Computed values

compound; space group; system; method; remark; result; measured
aluminum antimonide; -; -; WC; -; theoretical E_gap 1.2 eV; band gap = 1.6 eV (sphalerite, 298 K)
ordered Hf₀.₂₅Zr₀.₇₅O₂; P-4m2; +1.5% (001) biaxial strain; DFT-PBE; doubtful; harmonic mean of the directional hole effective masses 1.440 m0; -
ZrPdSi2; P4/mmm; -; DFT-PBE; -; mean atomic volume 16 Å3/atom; -
TiTaNbCo₉; P4mm; -; DFT-PBE; -; mean atomic volume 12 Å3/atom; -
ordered Ge₀.₅Si₀.₅O₂; Cmmm; +3% (001) biaxial strain; DFT (LDA); -; total (electronic + ionic) dielectric constant 15; -
Sr₄Fe₃F₁₄; P-62m; -; PBE+U; -; theoretical E_g sampled on the k-grid (possibly larger than the full-zone gap, set to 0 when less than 0.1 eV) 3.51 eV; -
m-hafnia; -; -; DFT-PBE; -; conduction-band effective mass 1.29 m0; -
PbVO3; Pm-3m; on the lattice of PbSbO3; WC; -; "mean density of states in a window of roughly ±0.2 eV centred on E_F 0.462 states/eV per atom; spin polarisation in the vicinity of the Fermi level 99.99 %; maximum spin magnetic moment on a single atom 0.981 Bohr magnetons"; -
Li2Ga2SSe3; P3m1; -; PBE+D3(BJ); doubtful; mean density of states in a window of roughly ±0.2 eV centred on E_F 0.116 states/eV per atom; -
ordered In₀.₇₅Ga₀.₂₅Se₀.₇₅S₀.₂₅; -; atomically thin sheet, strained +1.2% along both in-plane axes; vdW-DF2; doubtful; electron affinity χ 4.7 eV; -
HfWV₂O₈; Cmmm; AFM, alternating (110) planes; DFT (LDA); doubtful: it includes the strain energy of another functional's geometry; energy difference E − E_FM (reference initialized as FM) 3.56 meV per V atom; -
Ta₂NbCN₂; Pm; +1.5% uniaxial deformation along [010]; DFT (r2SCAN); -; "unit cell dimension a 5.195 angstrom; length of lattice vector b 2.971 angstrom; unit-cell parameter c 5.273 angstrom; ρ 11.59 g/cm³; average nearest-neighbor distance 2.093 angstrom; shortest N–neighbor distance in the first coordination shell 2.030 angstrom"; -
Sr2TiPbO6; I4/m; -; DFT-PBEsol; -; mean atomic volume 13 Å3/atom; -
pyrite-type CdSe₂; Pa-3; -; DFT-PBE; -; "ρ 5.844 g/cm³; average nearest-neighbor distance 2.549 angstrom; unit cell dimension a 6.748 angstrom; average of the 6 shortest interatomic distances from the Cd site 2.855 angstrom"; a = 6.615 Å
PbSi5N8; R-3m; -; DFT (r2SCAN); -; harmonic mean of the directional hole effective masses 0.955 m0; -
CaCd₄La; F-43m; -; PET-MAD-S 1.6 (machine-learned potential); -; lowest optical-branch frequency at the BZ center (negative for an imaginary mode) 69.29 cm⁻¹; -